With HSE06, we obtain for a substitutional Cl impurity at the F site in Cs2CaMnF6 (Fm-3m, cubic) (site fraction 1/18) an energy of substitution of 2.47 eV. With PBEsol, we obtain for Mg5S3Te2 (Immm, orthorhombic) an E_form of -1.17 eV/atom. With HSEsol, we obtain for an isolated sheet of RhTeCl (C2/m, monoclinic) (N = 2 layers) a computed minimum direct band gap of 1.902 eV. When bulk RhTeCl (C2/m) is measured, the band gap is 0.7 eV (295 K, transmission EELS excitation onset). Calculations on WSnS2Te2 (Cm, monoclinic) with OFR2 yield a DOS within ~0.2 eV of EF of 0.350 states/eV per atom. With r2SCAN+D3(BJ), we obtain for HfZrIr2W2 (Imm2, orthorhombic) (remark: doubtful: the cell and its end members may not have kept one structure) a mixing energy relative to HfZrW4 and HfZrIr4 in the F-43m structure of -72.63 meV per atom. With SOGGA11, we obtain for a substitutional Cd impurity at the Sn site in alpha-stannous sulfide (site fraction 1/16) (remark: doubtful: it includes the strain energy of another functional's geometry) an energy of substitution of 0.36 eV. With vdW-DF, we obtain for the (010) facet of nickel tungsten oxide (P2/c, monoclinic) (16.9 Å thick) (remark: not the ground state) a net magnetic moment μ of 0.33 Bohr magnetons per atom. With Hartree-Fock, we obtain for La2ZnVO6 (R-3, rhombohedral) (remark: doubtful) a computed largest eigenvalue gap in the neighborhood of the Fermi level of 13.08 eV. Calculations on a neutral Se vacancy (site 2 of 2) in Sc5BiSe4 (Immm, orthorhombic) (vs. pure elements, 30 atoms/cell) with LDA (remark: doubtful: it includes the strain energy of another functional's geometry) yield a ΔEf of 4.23 eV. Calculations on NbSnS2Se2 (C2/m, monoclinic) with SCAN+rVV10 yield an E_form of -0.68 eV/atom. With PBEsol, we obtain for a neutral S vacancy in Cs2Al2P2S (C2/m, monoclinic) (vs. pure elements, 35 atoms/cell) a ΔEf of 3.34 eV. Calculations on NiHfAs2 (P4/nmm, tetragonal) with PET-OMat-S (machine-learned potential) yield a bulk modulus K of 130 GPa. Calculations on O substituting for N (next to 2 Hf and 4 Zr) in Hf2Zr2N3 (P-1) (1 in 12) with r2SCAN yield a DOS within ~0.4 eV of EF of 0.369 states/eV per atom. Calculations on a neutral Ga vacancy in In2GaN3 (C2221, orthorhombic) (supercell of 24 atoms) with AK13 yield a net spin magnetisation per cell of 2.999 μB and a maximum spin magnetic moment on a single atom of 0.626 μB. Calculations on Li substituting for Mg (site 3 of 3) in Mg3ZnO4 (C2/m) (1 in 12) with optB88-vdW+U yield a net spin magnetisation per cell of 0.989 μB and a maximum spin magnetic moment on a single atom of 0.177 μB. Calculations on neutral antisite Mn on the Al sublattice (11-fold site) in MnPt2Al4 (R-3m, rhombohedral) (vs. pure elements, 28 atoms/cell) with MACE-MPA-0 (machine-learned potential) yield a ΔEf of 1.19 eV. With PBEsol, we obtain for ZrRuFeSn (P-43m, cubic) an E_form of -0.43 eV/atom. With r2SCAN, we obtain for the (110) facet of YSc4Pd5 (P4/mmm, tetragonal) (4.7 Å thick) an electron work function of 3.29 eV. Calculations on the (100) facet of MoPtNi2 (I4/mmm, tetragonal) (7.5 Å thick) with HSE06 yield a computed bandgap of 0.00 eV. With optB86b-vdW, we obtain for Sr2RhAgN (P4/mmm, tetragonal) a DOS within ~0.4 eV of EF of 0.400 states/eV per atom. With HSE06, we obtain for the (110) facet of CsMoO3 (P21/m, monoclinic) (8.0 Å thick) a VBM depth below vacuum of 4.48 eV. With PBEsol, we obtain for V2O3 (Ia-3) a DOS within ~0.4 eV of EF of 0.704 states/eV per atom, a spin polarization around the Fermi energy of 95.32 % and a maximum spin magnetic moment on a single atom of 1.689 μB. In the lab, V2O3 (Ia-3) shows an ordered moment of 0.4 μB (cubic bixbyite, for V, 4 K, neutron powder diffraction). Calculations on a thin (11-20)-oriented layer of BaMoF6 (thickness t ≈ 11 Å (ordered-cell indices)) with HISS yield a computed bandgap of 2.02 eV. With r2SCAN, we obtain for Cs6K4AgAuBi4 (C2/m, monoclinic) a harmonic mean of the directional hole effective masses of 0.993 m_0 and a mixing energy relative to Cs3K2AuBi2 and Cs3K2AgBi2 in the R-3m structure of -0.260 meV per atom. Calculations on the (11-20) facet of Ti6Ta2Mo (P-3, trigonal) (7.8 Å thick) with r2SCAN yield an electron work function of 3.62 eV. With PBEsol, we obtain for MgY8S4 (I4/m, tetragonal) an E_form of -1.30 eV/atom. With HSE06, we obtain for MgHgS2 (Pmc21, orthorhombic) an E_form of -0.88 eV/atom. With HISS, we obtain for a thin (110)-oriented layer of HfZr2Ag (approximately 9 Å thick, with Nb on the outermost Zr sites) an electron work function of 3.71 eV. Calculations on Sn substituting for Bi (site 2 of 2) in GeBi4Se7 (P-3m1) (1 in 12) with HSE06 yield a computed HOMO-LUMO energy gap ΔEHL of 0.321 eV, a net spin magnetisation per cell of 1 μB and a maximum spin magnetic moment on a single atom of 0.213 μB. With r2SCAN, we obtain for Ag substituting for Pt (next to 2 Fe, 7 Pd and 3 Pt) in Fe2Pt5Pd5 (C2/m) (1 in 15) a DOS within ~0.4 eV of EF of 0.760 states/eV per atom, a spin polarization around the Fermi energy of -19.64 %, a net spin magnetisation per cell of 29.96 μB and a maximum spin magnetic moment on a single atom of 3.571 μB. Calculations on Sc13Ag13S2O24 (P-1, triclinic) (dopants on nearby sites) with RS-DDH yield a computed largest eigenvalue gap in the neighborhood of the Fermi level of 3.662 eV and a computed HOMO-LUMO energy gap ΔEHL of 3.662 eV. Calculations on a (11-20) film of TiTaZnC (about 9 Å thick (on the ordered crystal's own axes), with Hf for the outermost Ti) with HSE06 yield an electron work function of 3.04 eV.